1. AuCo₂BiO₄ (C2/m, No. 12), -3% biaxial strain in the (001) plane: PET-OMat-S (machine-learned potential) E_strain 23.01 meV/atom, average in-plane normal stress (+ tensile, − compressive) -10.18 GPa
2. MnTi₂O₄ (Fd3̄m, No. 227): r²SCAN DOS within ~0.4 eV of EF 0.458 states/eV per atom, electron spin polarization in an energy window around EF -81.87 %, largest atomic spin magnetic moment 4.331 Bohr magnetons
3. Ba₂InVO₆ (P4/mmm, No. 123): PET-MAD-S 1.6 (machine-learned potential) isotropic shear modulus μ (Hill approximation) 89.63 GPa, E_VRH 222.5 GPa, single-crystal elastic constant C11 274.5 GPa, single-crystal elastic constant C12 98.08 GPa, single-crystal elastic constant C13 78.89 GPa, single-crystal elastic constant C33 234.6 GPa
4. W2Re2Se7Te (Pm), +1.5% uniaxial strain along [100]: PBE+D3(BJ) cell volume per atom 21 Å³/atom
5. TaMnGe₄ (C2/m, No. 12), -1.2% uniaxial strain along [010]: GGA-PBEsol DOS within ~0.2 eV of EF 0.407 states/eV per atom, electron spin polarization in an energy window around EF 9.83 %, largest atomic spin magnetic moment 1.286 Bohr magnetons, E_strain 1.166 meV/atom, stress along the uniaxial loading direction (positive for tension) -1.911 GPa
6. CuGe₂SnO₅ (P3m1, No. 156), +1.5% biaxial strain in the (0001) plane: rev-vdW-DF2 strain perpendicular to the (0001) plane -2.108 %
7. AlTaO₄ (Cmc2₁, No. 36), -1.5% biaxial strain in the (001) plane: r²SCAN cell volume per atom 12 Å³/atom; vs measured: unstrained AlTaO4 (C2/m): volume = 11.73 Å³/atom (diffraction)
8. GeSi₂ (P3̄m1, No. 164): PET-MAD-S 1.6 (machine-learned potential) lowest optical phonon frequency at Γ (imaginary shown as negative) 76.06 cm⁻¹
9. WCo₇ (Pmm2, No. 25): LDA DOS within ~0.2 eV of EF 1.101 states/eV per atom, electron spin polarization in an energy window around EF -26.28 %, largest atomic spin magnetic moment 1.621 Bohr magnetons
10. Sr₂HfSnO₆ (C2/m, No. 12), +1% biaxial strain in the (001) plane: MACE-MPA-0 (machine-learned potential) E_strain 2.320 meV/atom, average in-plane normal stress (+ tensile, − compressive) 2.681 GPa
11. WTiSe₄ (P6̄m2, No. 187): PBE+D3(BJ) DOS within ~0.2 eV of EF 0.236 states/eV per atom
12. alpha-GeSe (Pnma): GW (G₀W₀@PBE) calculated VBM–CBM gap 1.2 eV; vs measured: band gap = 1.0 eV (single crystal, optical absorption)